Calculations on rhombohedral Sc$_3$HfTiN$_5$ (No. 160) with DFT (r2SCAN) yield a reflectance difference between polarizations at 555 nm of 5 points. Calculations on HgGe5Si2SbAs (Imm2) with HSEsol yield a calculated density of 5.72 g/cm^3 and a ΔE vs. competing phases of 83 meV/atom. With r²SCAN+rVV10, we obtain for orthorhombic BaAl$_2$Si$_2$ (No. 62) an atomic volume of 23.2 Å³/atom. In the lab, it shows a volume of 23.16 Å³/atom (298 K, diffraction). Calculations on LaSbSiO6 (P6322) with hybrid DFT (HSE06) yield a net magnetization of 0.00 μB per atom. Calculations on Ag2Ge2Sb2Se5S (Pc) with DFT (r2SCAN) yield a calculated band-gap energy of 0.96 eV. Calculations on orthorhombic MgTi$_3$N$_4$ (No. 65) with DFT (r2SCAN) yield an energy width of the hyperbolic regime of 0.00 eV, a chroma of 11, a lightness index L* of 51, a red–green coordinate a* of 1, a color coordinate b* of -11 and a lowest plasma energy E$_p$ over electric-field directions of 4.97 eV. With DFT (r2SCAN), we obtain for orthorhombic Ni$_2$TiTe$_2$ (No. 51) (remark: the magnetic order is undecided) a net magnetization of 0.00 μB per atom. With r²SCAN+rVV10, we obtain for rhombohedral K$_2$Nd$_3$Te$_2$Se$_2$S (No. 160) a lowest plasma energy E$_p$ over electric-field directions of 0.06 eV, a ratio of the second-largest to the largest principal plasma energy of 1, an integrated solar absorptance A$_{sol}$ of an optically flat surface of 74 %, a luminous transmittance in daylight (10 nm film) of 81 %, a quasi-static Q$_{LSPR}$ (−ε$_1$/ε$_2$) at 633 nm of 0.00 and a power reflection coefficient at 633 nm of 34 %. With r²SCAN+rVV10, we obtain for Cs₂HgSnTe₄ (I4̄2m) an atomic volume of 38.8 Å³/atom. With r²SCAN+U, we obtain for triclinic Y$_3$Cu$_8$MgO$_{16}$ (No. 1) a shear modulus G of 68 GPa and a modulus of elasticity in tension of 178 GPa. With r²SCAN+rVV10, we obtain for Si2Te (Cmcm) a net magnetization of 0.00 μB per atom. Calculations on monoclinic Ga$_{13}$O$_6$Se$_9$ (No. 5) (gap: HSE06, wavelength: 248, period: 100, width: 30, height: 150) with Meep, on r²SCAN with the gap of HSE06 yield an extinction ratio of the wire grid at 248 nm of 44.2 dB and a WGP transmission T (λ = 248 nm) of 32 %.